Calculated properties

According to GW (G0W0@r2SCAN), SnTeS4 in P2/m (+1.5% shear strain between [100] and [010]) has a theoretical band gap of 1.37 eV. At the r2SCAN+D3(BJ) level, PdO2F5 in P1 (pressure: 1 GPa) (remark: doubtful) shows a refractive index at 589 nm of 1.740 and an extinction coefficient at 589 nm of 0.725. At the HSE06 level, Li2O in Pnma ((100) in-plane biaxial strain of +1.5%) shows a theoretical band gap of 7.20 eV. In the lab, unstrained Li2O (Fm-3m) shows a band gap of 8.0 eV. According to rVV10, C8H6S2 in P21/c has an energy of formation of -0.02 eV/atom. At the LDA level, Ni4AgPdSn8 in C2/m ((001) in-plane biaxial strain of -2%) shows a density of states within about 0.4 eV of the Fermi level of 0.365 states/eV per atom. According to HSE06, Ir2CoPt in P4mm (90-degree spiral spin configuration) has a theoretical band gap of 0.00 eV. According to r²SCAN, Ni2PdSn in Ama2 (pressure: 4 GPa) has a density of states within about 0.2 eV of the Fermi level of 0.491 states/eV per atom. At the HSE06 level, CuCrO2 in P63/mmc (spins up-down-up-down) shows a largest spin moment on one atom of 2.893 μB. Measurements on CuCrO2 (R-3m) find an ordered moment of 2.8 μB (single crystal, for Cr, 5 K, neutron diffraction). At the Stillinger-Weber (force field) level, CdS in P42/mnm shows a bulk modulus of 64 GPa. Experimentally, CdS (P63mc) has a bulk modulus of 61.5 GPa. At the r²SCAN level, Zr3As4 in I-43d ([001] axis strained uniaxially by -0.8%) shows a density of 7.016 g/cm³, a mean distance to the nearest neighbour of 2.775 Å, a shortest distance from As to its first shell of neighbours of 2.771 Å, a longest distance from As to its first shell of neighbours of 3.087 Å and a mean transverse strain of 0.211 %. At the r²SCAN level, TiMo3N4 in P2/m shows a lattice constant a of 4.933 Å, a lattice constant b of 2.858 Å, a lattice constant c of 5.621 Å, a density of 8.207 g/cm³, a mean distance to the nearest neighbour of 2.150 Å and a β of the conventional cell of 90.17 °. At the evGW0@r2SCAN level, ordered Mg0.8Zn0.2S in R3m shows a theoretical smallest direct gap of 4.681 eV. At the HSE06 level, B4BiAsSb2 in Amm2 ((001) in-plane biaxial strain of +0.8%) shows a theoretical smallest direct gap of 1.022 eV, a median energy of the optical transitions of 5.500 eV, an energy relative to the unstrained cell of 1.579 meV/atom and a mean in-plane stress, positive in tension of 1.827 GPa. At the WC level, Sn3SeTe2 in P-3m1 ([0001] axis strained uniaxially by -0.5%) shows a volume of 29.3 Å³/atom. At the MACE-MPA-0 (machine-learned potential) level, ZnSiO3 in R3c shows a volume of 8.7 Å³/atom. Measurements on ZnSiO3 (C2/c) find a volume of 11.05 Å³/atom (diffraction). According to MACE-MPA-0 (machine-learned potential), ordered PbNb0.5Ta0.5O3 in P4/mmm (pressure: 12 GPa) has a volume of 13.1 Å³/atom.